First-principles data

Q: What does HSE06 give for Ru3Ir2Ni2 [R-3m]?
A: The theoretical band gap is 0.00 eV.

Task: estimate the MVS result for Mg2CoSn [P6_3/mmc] ((0001) plane strained biaxially by +0.5%).
Answer: density of states within about 0.2 eV of the Fermi level 0.560 states/eV per atom

Q: What does vdW-DF2 give for Lu2RhCuGe4 [Amm2] (remark: doubtful: it includes the strain energy of another functional's geometry)?
A: The formation energy is -0.24 eV per atom.

Task: estimate the SOGGA result for Nb7Ge [I4/mmm] (under uniaxial strain of -3% in the [110] direction).
Answer: density of states within about 0.2 eV of the Fermi level 1.147 states/eV per atom

Q: What does rev-vdW-DF2 give for Ga2TeSe [P-3m1] (P-3m1 chemical order, 17% hetero-pairs)?
A: The formation energy is -0.42 eV per atom.

Q: What does r²SCAN-L give for Mn2Mo3Pt2Ni3 [P4/mmm]?
A: The net magnetic moment is 0.82 μB per atom.

Q: What does PET-OMat-S (machine-learned potential) give for Mg2Ni2Ga3 [C2/m]?
A: The bulk modulus is 83 GPa.

Task: estimate the HSE06 result for Co3Pt2Ni3 [R-3m] (remark: doubtful: the cell isn't fully relaxed).
Answer: net magnetic moment 1.19 μB per atom

Task: estimate the r²SCAN+D3(BJ) result for C30H10F6N2O4S2 [P2_1/c] (external pressure of 4 GPa).
Answer: volume 9.3 Å³ per atom
Measurements on C30H10F6N2O4S2 (P21/c) at ambient pressure find a volume of 11.15 Å³/atom (296 K, diffraction).

Q: What does PBEsol give for CoNiAl12 [P-1] (under uniaxial strain of +2.4% in the [001] direction)?
A: The density of states within about 0.4 eV of the Fermi level is 0.400 states/eV per atom, the energy relative to the unstrained cell is 1.197 meV/atom and the uniaxial stress, positive in tension is 1.081 GPa.

Q: What does WC give for BaLaTi2O6 [P4/mmm] (remark: doubtful: it includes the strain energy of another functional's geometry)?
A: The formation energy is -3.31 eV per atom.

Q: What does HSE06 give for SrZrSb2 [R-3m] (lattice fixed to that of SrTiSb2)?
A: The density of states within about 0.2 eV of the Fermi level is 0.160 states/eV per atom and the mean Fermi velocity is 7.188 10⁵ m/s.

Q: What does HISS give for TiNb2WCo2 [I4mm] (-1.5% biaxial strain in the (001) plane)?
A: The density of states within about 0.4 eV of the Fermi level is 0.597 states/eV per atom, the energy relative to the unstrained cell is 9.825 meV/atom and the mean in-plane stress, positive in tension is -7.517 GPa.

Q: What does PBEsol give for Hf2VIn [P4/mmm] ((001) plane strained biaxially by -0.5%)?
A: The density of states within about 0.2 eV of the Fermi level is 1.051 states/eV per atom, the mean Fermi velocity is 2.876 10⁵ m/s, the energy relative to the unstrained cell is 0.339 meV/atom and the mean in-plane stress, positive in tension is -0.547 GPa.

Task: estimate the PBEsol+DMFT result for Co3BiO8 [R-3m] (external pressure of 20 GPa).
Answer: largest lasting moment of a d shell in the paramagnet 0.614 μB, largest instantaneous moment of a d shell 1.404 μB and mass enhancement of the quasiparticles 2.117

Task: estimate the v2-sregTM result for Sc2NbSb [Ama2].
Answer: theoretical band gap 0.00 eV

Q: What does PET-OMat-S (machine-learned potential) give for Mg4RuZn3 [P4/mmm] (remark: without LO-TO splitting)?
A: The highest zone-center phonon frequency is 339 cm⁻¹.

Task: estimate the PBEsol+SOC result for Li3ScBi2 [P-3m1] (lattice fixed to that of Li3YBi2).
Answer: density of states within about 0.2 eV of the Fermi level 0.223 states/eV per atom

Task: estimate the SevenNet-0 (machine-learned potential) result for SrPb3V2O8 [Amm2] (remark: doubtful: it relaxed to a cell whose proportions differ from the given one's by over 8%; without LO-TO splitting).
Answer: highest zone-center phonon frequency 641 cm⁻¹

Q: What does PET-OMat-S (machine-learned potential) give for Mg2Mo4NiRh5 [I4/mmm] (-2% biaxial strain in the (001) plane)?
A: The volume is 14.4 Å³ per atom.

Task: estimate the PBEsol result for Cs3NaSe4 [Immm].
Answer: theoretical band gap 0.43 eV

Task: estimate the r2SCAN result for HfTa2W8 [C2/m].
Answer: density 18.31 g/cm³, mean distance to the nearest neighbour 2.744 Å, lattice constant a 16.43 Å, lattice constant b 3.195 Å, lattice constant c 7.210 Å and β of the conventional cell 105.4 °

Q: What does PET-MAD-S 1.6 (machine-learned potential) give for Ta2Au3 [I4/mmm]?
A: The lowest optical phonon at the zone centre (negative if imaginary) is 54.45 cm⁻¹.

Q: What does SOGGA11 give for delafossite copper gallium oxide [R-3m] (shear strain of +2.25% between the [1-100] and [0001] directions)?
A: The mean electron effective mass is 0.51 electron masses.